First-principles data

r2SCAN predicts that rhombohedral Rb4TeBr2 in R-3m has an E_form of -1.59 eV/atom.
r2SCAN+U predicts that CuMnTeO6 in Pnn2 has a computed minimum vertical gap between the valence and conduction bands of 0.44 eV.
r2SCAN+U gives VIBr2 in P-1 (remark: the magnetic order is undecided) a maximum on-site magnetic moment of 1.91 Bohr magnetons, a saturation magnetisation μ_0M_s of 0.18 T and an energy advantage of parallel spin alignment over the best alternative arrangement of 0.0 meV per magnetic atom.
r2SCAN+U gives rhombohedral Ca3ZnMnO6 in R-3c a computed minimum vertical gap between the valence and conduction bands of 3.11 eV.
PBEsol gives triclinic YHfSbO6 in P-1 a magnetic moment per atom of 0.00 Bohr magnetons per atom.
r2SCAN gives cubic EuGa3 in Pm-3m a mass per unit volume of 7.40 g cm⁻³, a decomposition energy (negative if stable) of 171 meV/atom, an atomization energy per atom of 3.06 eV/atom and a D(EF) of 0.46 per eV per atom.
r2SCAN predicts that orthorhombic NiCrOs2O8 in Cmmm has a maximum on-site magnetic moment of 2.25 Bohr magnetons, a saturation magnetisation μ_0M_s of 0.25 T, a magnitude of the spin polarisation of the Fermi-level density of states of 1 % and an energy advantage of parallel spin alignment over the best alternative arrangement of -20 meV per magnetic atom.
PBE0 predicts that orthorhombic CoIBr in I212121 has a computed VBM–CBM gap of 4.30 eV.
PBEsol predicts that hexagonal Sm5CuBi3 in P63/mcm (remark: 4f moments left out) has a magnetic moment per atom of 0.00 Bohr magnetons per atom.
rev-vdW-DF2 predicts that NaN3 in P63/mmc has a magnetic moment per atom of 0.00 Bohr magnetons per atom.
r2SCAN gives monoclinic LuRuO4 in P2/c an average volume per atom of 11.7 Å3/atom.
PBE gives Heusler CuAuZn2 in Fm-3m an average volume per atom of 14.7 Å3/atom. Experimentally, it has a volume of 14.26 Å³/atom (diffraction).